{"compound": "orthorhombic InAlAg2Sr12", "space_group": "Cmmm", "method": "MACE-MPA-0 (machine-learned potential)", "remark": "without LO-TO splitting", "top zone-centre optical mode [cm^-1]": 159}
{"compound": "monoclinic Fe2Y4In3", "space_group": "P2/m", "method": "DFT (r2SCAN)", "isotropic aggregate V_P [km s⁻¹]": 4.093, "isotropic aggregate V_S [km s⁻¹]": 2.273, "θ_D from elastic constants [K]": 262.3}
{"compound": "monoclinic C34H16", "space_group": "P21/c", "system": "(001) plane strained biaxially by -1.5%", "method": "SCAN+rVV10", "direction-averaged hole mass m_h (harmonic mean) [m_0]": 2.771}
{"compound": "trigonal Hf2RbCl6", "space_group": "P-31m", "method": "PET-OMat-S (machine-learned potential)", "remark": "without LO-TO splitting", "top zone-centre optical mode [cm^-1]": 281}
{"compound": "orthorhombic PdGeS", "space_group": "Pca21", "system": "(010)-plane biaxial strain: +1.5%, cell clamped out of plane", "method": "DFT (PBEsol)", "remark": "doubtful: the gap is so narrow that the bands may be crossed or inverted", "calculated VBM–CBM gap [eV]": 0.1}
{"compound": "orthorhombic Pt6NiFe5", "space_group": "Immm", "method": "DFT (PBEsol)", "remark": "not the ground state", "total magnetic moment per atom [μ_B/atom]": 1.4}
{"compound": "trigonal Ni3Pt3Co4", "space_group": "P3m1", "method": "DFT (PBEsol)", "mean atomic volume [A^3/atom]": 12}
{"compound": "tetragonal AlAgCoTi", "space_group": "I-4m2", "method": "RPA@r2SCAN", "E_form [eV per atom]": 0.0}
{"compound": "hexagonal Fe3Mn2Ge", "space_group": "P63/mmc", "method": "DFT (r2SCAN)", "crystallographic density D_x [g/cm³]": 7.319, "mean nearest-neighbor separation [angstrom]": 2.494, "lattice parameter a [angstrom]": 4.849, "c-axis lattice parameter [angstrom]": 7.800, "average Fe-site bond length (12 nearest neighbors) [angstrom]": 2.622}
{"compound": "tetragonal PbFe2Mn4As", "space_group": "P-4m2", "method": "DFT (r2SCAN)", "remark": "doubtful: it includes the strain energy of another functional's geometry", "E_form [eV per atom]": 0.4}
{"compound": "Hg2SSe", "space_group": "I41/amd", "method": "DFT (PBEsol)", "E_form [eV per atom]": -0.1}
{"compound": "orthorhombic Ag3Ni5", "space_group": "Fmmm", "system": "uniaxially strained by -3.6% along [100]", "method": "DFT (r2SCAN)", "DOS near E_F (about ±0.2 eV) [states/eV per atom]": 0.855, "degree of spin polarisation around E_F [%]": -67.45, "maximum local spin moment [μB]": 0.628, "strain energy per atom [meV per atom]": 9.578, "tension-positive uniaxial stress [GPa]": -6.700}
{"compound": "monoclinic Zn3BeSSe3", "space_group": "Cm", "method": "DFT (PBEsol)", "direction-averaged hole mass m_h (harmonic mean) [m_0]": 0.305}
{"compound": "C14H10Br2", "space_group": "P21/c", "system": "at 1.5 GPa", "method": "DFT-LDA", "calculated direct gap E_g,dir [eV]": 3.261}
{"compound": "BeCdSiO4", "space_group": "I-4", "method": "GW (G0W0 from r2SCAN)", "calculated direct gap E_g,dir [eV]": 6.084}
{"compound": "rhombohedral Pd4SrO8", "space_group": "R-3m", "system": "(0001) plane strained biaxially by +1.5%", "method": "DFT (r2SCAN)", "lattice parameter a [angstrom]": 6.294, "c-axis lattice parameter [angstrom]": 17.39, "crystallographic density D_x [g/cm³]": 5.354, "mean nearest-neighbor separation [angstrom]": 2.090, "shortest center-to-vertex distance in the Pd coordination polyhedron [angstrom]": 2.037, "longest Pd bond length in the first coordination shell [angstrom]": 2.148}
{"compound": "tetragonal Au4W", "space_group": "I4/m", "system": "uniaxially strained by -1% along [100]", "method": "DFT (PBEsol)", "calculated VBM–CBM gap [eV]": 0.0}
{"compound": "Mo2S3", "space_group": "P21/m", "system": "+0.5% uniaxial strain along [010]", "method": "PET-OMat-S (machine-learned potential)", "mean atomic volume [A^3/atom]": 17, "lab value": "unstrained Mo2S3 (P21/m): volume = 16.48 Å³/atom (diffraction)"}
{"compound": "VFeIrNi", "space_group": "Pmmm", "method": "PBEsol+SOC", "remark": "doubtful", "DOS near E_F (about ±0.2 eV) [states/eV per atom]": 0.652, "maximum local spin moment [μB]": 1.952, "maximum on-site orbital magnetic moment (absolute value) [μB]": 0.065}
{"compound": "Mg2FeTaN4", "space_group": "P2/m", "method": "hybrid DFT (HSE06)", "remark": "not the ground state", "total magnetic moment per atom [μ_B/atom]": 0.0}
{"compound": "tetragonal Co2NbTaSi4", "space_group": "P-4m2", "method": "DFT (r2SCAN)", "E_form [eV per atom]": -0.2}
{"compound": "CoPt2Ni5", "space_group": "I4/mmm", "method": "DFT (PBEsol)", "mean atomic volume [A^3/atom]": 12}
{"compound": "orthorhombic PtCuNi", "space_group": "Imma", "system": "under 4.5 GPa", "method": "DFT (r2SCAN)", "DOS near E_F (about ±0.2 eV) [states/eV per atom]": 0.867, "degree of spin polarisation around E_F [%]": -70.78, "maximum local spin moment [μB]": 0.684}
{"compound": "tetragonal Al3AgMn2", "space_group": "P4/mmm", "method": "DFT (PBEsol)", "lattice parameter a [angstrom]": 2.775, "c-axis lattice parameter [angstrom]": 10.70, "crystallographic density D_x [g/cm³]": 6.023, "mean nearest-neighbor separation [angstrom]": 2.587, "shortest center-to-vertex distance in the Mn coordination polyhedron [angstrom]": 2.545, "longest Mn bond length in the first coordination shell [angstrom]": 2.775}
{"compound": "monoclinic InZnCa", "space_group": "C2/m", "method": "SOGGA", "DOS near E_F (about ±0.2 eV) [states/eV per atom]": 0.401}
{"compound": "C32H16O6", "space_group": "P21/c", "method": "HSE06+D3(BJ)", "remark": "doubtful: the cell isn't fully relaxed", "mean atomic volume [A^3/atom]": 10, "lab value": "volume = 10.56 Å³/atom (diffraction)"}
{"compound": "rhombohedral CuPtO2", "space_group": "R-3m", "method": "SevenNet-0 (machine-learned potential)", "elastic stiffness c44 [GPa]": 44.75, "Poisson's ratio (Voigt–Reuss–Hill average)": 0.346, "isotropic aggregate V_P [km s⁻¹]": 4.514, "isotropic aggregate V_S [km s⁻¹]": 2.191, "θ_D from elastic constants [K]": 329.3}
{"compound": "tetragonal Al2Ir2FeMnHf2", "space_group": "P-4m2", "method": "DFT (PBEsol)", "arithmetic mean of the Voigt and Reuss shear moduli [GPa]": 99.31, "aggregate Young's modulus Y (VRH) [GPa]": 257.5, "elastic stiffness c11 [GPa]": 351.6, "elastic stiffness c12 [GPa]": 126.2, "elastic stiffness c13 [GPa]": 153.8, "elastic stiffness c33 [GPa]": 328.7}
{"compound": "orthorhombic Ga2MnSbO8", "space_group": "Cmmm", "system": "under 10 GPa", "method": "DFT (r2SCAN)", "total magnetic moment per atom [μ_B/atom]": 0.2}
{"compound": "Sc4RhPt2Ga", "space_group": "R-3m", "method": "MACE-MPA-0 (machine-learned potential)", "arithmetic mean of the Voigt and Reuss shear moduli [GPa]": 42.39, "aggregate Young's modulus Y (VRH) [GPa]": 113.3, "elastic stiffness c11 [GPa]": 179.4, "elastic stiffness c12 [GPa]": 89.54, "elastic stiffness c13 [GPa]": 77.86, "elastic stiffness c33 [GPa]": 189.1}
{"compound": "trigonal BiK3As6Se12", "space_group": "P-3", "method": "DFT (PBEsol)", "calculated direct gap E_g,dir [eV]": 1.398}
{"compound": "Lu3Sb2Te", "space_group": "P63/mmc", "method": "PET-MAD-S 1.6 (machine-learned potential)", "lowest zone-center optical phonon frequency (negative if imaginary) [cm^-1]": 35.72}